Calculated properties

SnSi2C3 in P3m1 | GW (G0W0 from PBE) | calculated electronic band gap: 1.42 eV
ordered InTe₀.₅S₀.₅ in Ima2, +2.4% biaxial strain in the (001) plane, other dimensions held | DFT-PBEsol | calculated electronic band gap: 0.00 eV
In1 Mg10 Tl1 in C2, -1.2% biaxial strain in the (001) plane | DFT (r2SCAN) | calculated electronic band gap: 0.00 eV
Hf2Sn2S3Se5, sheet | hybrid DFT (HSE06) | calculated electronic band gap: 1.57 eV
W3S5Te, sheet | hybrid DFT (HSE06) | calculated electronic band gap: 2.38 eV
ordered Ga₀.₂₅Al₀.₇₅N in C2/m | HSE06@PBE | calculated electronic band gap: 4.01 eV [experimental value: Ga0.25Al0.75N (alloy, P63mc): band gap 5.2 eV (film, doped, 295 K, photoluminescence)]
NaClF2 in R-3m | GW (G0W0 from PBE) | calculated electronic band gap: 6.95 eV
ordered Mg₀.₅Zn₀.₅O in R3̄m, -1.2% uniaxial strain along [0001] | PBE+D3 | calculated electronic band gap: 2.65 eV [experimental value: Mg0.5Zn0.5O (alloy, P63mc): band gap 4.5 eV (film)]
MgCdSSe in P3m1, -1.2% biaxial strain in the (10-10) plane | HSE06@PBE | calculated electronic band gap: 2.19 eV
strontiofluorite (strontium fluoride), +1.6% biaxial strain in the (110) plane, other dimensions held | GW (G0W0 from PBE) | calculated electronic band gap: 10.01 eV
alpha-sodium disulfide, +1% biaxial strain in the (0001) plane | PBE+D3(BJ) | calculated electronic band gap: 0.88 eV
h-boron nitride in P6₃/mmc, +1% uniaxial strain along [1-100] | DFT (LDA) | calculated electronic band gap: 3.08 eV [experimental value: unstrained BN (hexagonal, P63/mmc): band gap 6.4 eV (approximate)]
ordered Al₀.₇₅In₀.₂₅ in I4/mmm, +2% biaxial strain in the (001) plane, other dimensions held | DFT (LDA) | calculated electronic band gap: 0.00 eV
Sc2GaAl3N6 in Cm | hybrid DFT (HSE06) | calculated electronic band gap: 2.61 eV
ordered Ge₁.₅Si₁.₅N₄ in Pm, +0.75% biaxial strain in the (001) plane | HSE06@PBE | calculated electronic band gap: 4.69 eV
C3 Hf1 V4 in P6₃/mmc, at 7.5 GPa | DFT-PBEsol | calculated electronic band gap: 0.00 eV